* In7P5S3 in R3m, light: lamp, lifetime: 1, gap: HSE06, bands: semilocal: AMSET (on r²SCAN's bands) μ_e in the photovoltaic cell 486.7 cm² V⁻¹ s⁻¹, hole mobility μ_p in the solar cell 48.2 cm² V⁻¹ s⁻¹
* aluminum orthophosphate in I4_1, tetragonal, (211) surface plane: r2SCAN (remark: may be polar) E_surf 0.7 J m-2
* Ga2Ge7 in Cmc2_1, orthorhombic: r2SCAN density ρ 5.27 g/cm^3, formation energy with respect to competing phases 48 meV/atom, cohesive energy 3.60 eV/atom, density of states at the Fermi energy 0.24 per eV per atom
* Mn2ErSi2 in I4/mmm, tetragonal: r2SCAN (remark: 4f moments left out) largest atomic magnetic moment 2.35 Bohr magnetons, spontaneous magnetization 0.00 T, Fermi-level spin polarization magnitude 0.00 %, energy of the lowest non-ferromagnetic order relative to the ferromagnetic state -31 meV per magnetic atom [experimental value: ordered moment = 8.9 μB (for Er, 1.8 K, neutron powder diffraction)]
* BiAlO3 in Pnma, no spin: r2SCAN formation energy from the elements -2.2 eV/atom
* PdGeSb2S6 in P-1, triclinic: r²SCAN+rVV10 net magnetic moment μ 0.0 Bohr magnetons per atom
* Lu3MgN in Pm-3m: r2SCAN G 57.1 GPa, modulus of elasticity 141 GPa
* VFeYLaO6 in P2_1, monoclinic: r²SCAN+U net magnetic moment μ 0.3 Bohr magnetons per atom
* orthorhombic AIS: r2SCAN G 15 GPa, modulus of elasticity 41 GPa
* Ir2CrO7 in C222_1, orthorhombic: r²SCAN+rVV10 net magnetic moment μ 0.3 Bohr magnetons per atom
* MnNb3 in Cmmm, orthorhombic: r2SCAN density ρ 8.10 g/cm^3, formation energy with respect to competing phases 30 meV/atom, cohesive energy 5.62 eV/atom, density of states at the Fermi energy 0.86 per eV per atom
* ZrInTbS5 in P4/nmm, tetragonal: r²SCAN+rVV10 (remark: 4f moments left out) net magnetic moment μ 0.0 Bohr magnetons per atom
* NbCoTe2 in P2_1/c, monoclinic: r2SCAN V/N 24 Å^3/atom [experimental value: volume = 22.37 Å³/atom (298 K, diffraction)]
* Mn13Pd7Zn in C2: r2SCAN formation energy from the elements -0.4 eV/atom
* KNaRuO4 in Pnna: HSE06 calculated E_g (direct) 2.45 eV
* Ba3WO6 in P21/c: HSE06 calculated energy band gap 4.3 eV